formula	space group	system	experiment	functional	elastic Debye temperature [K]
TmLi2In	Fm-3m	on the lattice of TmAu2In	-	DFT (PBEsol)	241.6
palladium silicide	I4/mmm	-	Pd2Si (P-62m): Debye temperature 337 K (calorimetric, low-temperature specific heat)	DFT (PBE)	293.7
ordered MgS0.25Se0.5Te0.25	P3m1	-	-	DFT (PBE)	243.6
AsGaIn2Sb2	Imm2	-	-	DFT (PBEsol)	221.4
Ca3Se4V	Pm-3m	-	-	DFT (r2SCAN)	347.0
Sn2GeSi5	Cm	-	-	GFN1-xTB (tight binding)	323.7
As2In7P5	C2	C2 order with 48% unlike pairs	-	PET-OMAD-S (machine-learned potential)	272.0
ordered Cd0.5Zn0.5	P-6m2	-	-	DFT (LDA)	171.7
WRu	P-6m2	-	-	vdW-DF-C09	388.3
AgNb	Cmmm	on the lattice of MoAg	-	DFT (PBEsol)	302.7
PbBi2TiO6	R3	-	-	DFT (PBEsol)	196.2
InB4P5	Cm	-	-	PET-OMat-S (machine-learned potential)	688.8
ordered In0.125Ga0.625Al0.25P	Cm	-	-	PET-OMat-S+D3(BJ) (machine-learned potential)	413.2
O6PbSnTi2	P4mm	-	-	DFT (PBEsol)	345.1
ordered AlAs0.75Sb0.25	Cm	-	-	SevenNet-l3i5+D3(BJ) (machine-learned potential)	301.1
SnO2	Pbcn	on the lattice of PbO2	unstrained SnO2 (P42/mnm): Debye temperature 555 K (single crystal, from elastic constants, from ultrasonic elastic constants)	DFT (PBEsol)	445.6
TaNbN2	P-6m2	-	-	DFT (PBEsol)	648.5
ordered Ge0.125Si0.875	P-4m2	-	-	GFN1-xTB (tight binding)	497.3
ordered Si0.1Ge0.9	Imm2	-	-	PET-OMat-S (machine-learned potential)	348.6
Co3W	Pm-3m	-	-	optB88-vdW	499.7
AsB2Sb	P-4m2	-	-	DFT (PBEsol)	549.3
AlIn2P3	P3m1	on the lattice of In2AlAs3	-	DFT (PBEsol)	334.9
ordered Hf0.5Zr0.5N	P4/mmm	-	-	DFT (PBE)	554.4
tin	Fm-3m	-	Sn (white, I41/amd): Debye temperature 195 K (calorimetric, low-temperature limit)	SevenNet-0 (machine-learned potential)	83.18
CsAu3Se2	P-3m1	on the lattice of CsAu3S2	-	DFT (PBEsol)	104.4
AlAsBN	P3m1	-	-	DFT (LDA)	716.0
open-framework silicon (Si24)	-	-	Si (cubic, Fd-3m): Debye temperature 645 K (single crystal)	Stillinger-Weber (force field)	487.6
AlCoRuTa	P4mm	-	-	DFT (r2SCAN)	420.7
ordered CuIn0.5Al0.5Te2	I-4	-	-	PBE+D3	208.0
PaN	P63mc	-	-	MACE-MPA-0 (machine-learned potential)	218.4
O6PbSc2Sn	R3	-	-	DFT (PBEsol)	427.6
Sn3GeSi2N8	Pm	-	-	SevenNet-0 (machine-learned potential)	409.7